Calculated properties

crystal; space group; method; result; experiment
LaO6SrTi2; I-42m, no. 121; r²SCAN; enthalpy of formation -3.51 eV/atom; -
ReSbW; F-43m, no. 216; HSE; theoretical electronic band gap 0.00 eV; -
AsCuK2; Cmcm, no. 63; HSE06 with spin-orbit coupling; "difference between the direct and fundamental band gaps (HSE06+SOC) 0.15 eV; HSE06 energy gap without minus with spin-orbit interaction 0.00 eV"; -
wurtzite MnS; -; r²SCAN+rVV10; "largest principal effective mass of holes 3.57 mₑ; energy separation between the highest and second-highest valence bands at the VBM k-point 0.12 eV; minimum energy separation to the next conduction band for states near the CBM 0.00 eV; minimum energy spacing between the highest and second-highest valence bands near the band edge 0.00 eV"; -
trechmannite AgAsS2; -; HSE; theoretical electronic band gap 2.16 eV; AgAsS2 (phase not stated): band gap = 1.95 eV
Ga2Te5; I4/m, no. 87; HSE; theoretical electronic band gap 1.51 eV; Ga2Te5 (I4/m): smallest direct gap = 1.36 eV (film, optical absorption corrected for scattering)
BiCl2InS2; P21/m, no. 11; r²SCAN, averaged at 300 K; avg. mh* 2.25 mₑ; -
Bi6BrNi; Cm, no. 8; r²SCAN+rVV10; "largest principal plasma frequency 3.52 eV; ratio of the largest to the intermediate principal plasma frequency 3.6"; -
Sr3In2As4; C2/c; r²SCAN+rVV10; "largest principal effective mass of holes 0.67 mₑ; energy separation between the highest and second-highest valence bands at the VBM k-point 0.46 eV; minimum energy separation to the next conduction band for states near the CBM 0.30 eV; minimum energy spacing between the highest and second-highest valence bands near the band edge 0.39 eV; splitting between the spin-up and spin-down conduction band minima 0.00 eV; abs(Ev↑ − Ev↓) 0.00 eV"; -
Mg2Ru2Al; I4/mmm; r²SCAN; "density 5.86 g/cm^3; decomposition energy ΔEd (compound minus competing phases) 117 meV per atom; cohesive energy (E_coh) 4.16 eV/atom; electronic density of states at the Fermi level N(EF) 0.56 per eV per atom"; -
As2MnNi; P-3m1, no. 164; r²SCAN, from the Fermi surface; directionally averaged Drude plasma energy 4.60 eV; -
Br3KSn; P21/m, no. 11; r²SCAN+rVV10; net spin moment 0.00 Bohr magnetons per atom; -